DFT results

Formula & Symmetry & Case & Theory & Remark & Result & observed \\
\hline
tetragonal KNaMgF4 & I4mm & - & GW (G0W0@PBE) & - & calculated band gap 10.2 eV & - \\
W2Ti2SSe7 & Pm & - & PBE+D3(BJ) & - & volumetric mass density 7.209 g/cm^3; mean NN distance 2.508 angstrom; lattice parameter a 5.772 angstrom; lattice constant b 3.334 angstrom; unit-cell edge length c 12.55 angstrom; angle β between the conventional lattice vectors a and c 90.02 degrees & - \\
tetragonal Cs2SnPbCl6 & P4/mmm & - & GGA-PBEsol & - & calculated band gap 1.0 eV & - \\
tetragonal BaPbZr2O6 & P4/mmm & under biaxial strain of +0.5% in the (001) plane & PET-OMAD-S (machine-learned potential) & - & ΔE vs. the undeformed cell 0.764 meV/atom; average in-plane stress (σ_xx + σ_yy)/2 (tensile > 0) 1.682 GPa & - \\
anti-Ruddlesden-Popper Sr4Sb2O & I4/mmm & - & mBJ & - & m_e* 0.29 m_e & - \\
orthorhombic GaAlNAs & Pmm2 & - & GGA-PBEsol & - & volumetric mass density 4.803 g/cm^3; mean NN distance 2.092 angstrom; lattice parameter a 3.484 angstrom; lattice constant b 3.632 angstrom; unit-cell edge length c 5.071 angstrom; mean distance between the arsenic site and the 4 closest atoms 2.382 angstrom & - \\
orthorhombic Ga4PAs3 & Amm2 & biaxially strained by +3% in the (001) plane, cell otherwise fixed & GGA-PBEsol & - & calculated band gap 0.2 eV & Ga4PAs3 (alloy, F-43m): band gap = 1.72 eV (film, photoluminescence) \\
Hf2NbCr2N5 & R3m & -3% biaxial strain in the (0001) plane & LDA & doubtful & DOS within ~0.2 eV of E_F 0.559 states/eV per atom; DOS spin polarization near E_F 35.97 %; ΔE vs. the undeformed cell 28.57 meV/atom & - \\
tetragonal BaCaNb2O6 & P4/mmm & under biaxial strain of -3% in the (001) plane & GGA-PBEsol & - & strain perpendicular to the (001) plane 1.903 % & - \\
tetragonal Ba3Mg2Bi3 & P-4m2 & - & PET-OMAD-S (machine-learned potential) & - & softest optical mode frequency at q = 0 (negative if unstable) -36.81 cm⁻¹ & - \\
rhombohedral ZrNbCSi & R3m & - & r²SCAN & - & volume per atom 15 Å³/atom & - \\
tetragonal CoCdSn4 & I4/mcm & - & GGA-PBE & - & maximum local spin moment 0.390 Bohr magnetons & - \\
trigonal SrHg2As2 & P-3m1 & - & r²SCAN & - & volume per atom 26 Å³/atom & - \\
monoclinic W3Re & P2/m & - & GGA-PBE & - & transverse elastic wave velocity in the polycrystal 2.745 km/s; elastic-constant Debye temperature T_D 363.4 K & W0.75Re0.25 (alloy, A2 (bcc), Im-3m): Debye temperature = 351 K (calorimetric, low-temperature limit) \\
WO3 & Pm-3m & +3% biaxial strain in the (001) plane, other dimensions held & GW (G0W0@PBEsol) & - & calculated direct band gap 1.808 eV & unstrained WO3 (P21/c): smallest direct gap = 3.5 eV (direct optical gap, photoelectrochemical) \\
h-BN & P63/mmc & +0.8% uniaxial strain along [11-20] & LDA & - & softest optical mode frequency at q = 0 (negative if unstable) 52.25 cm⁻¹ & - \\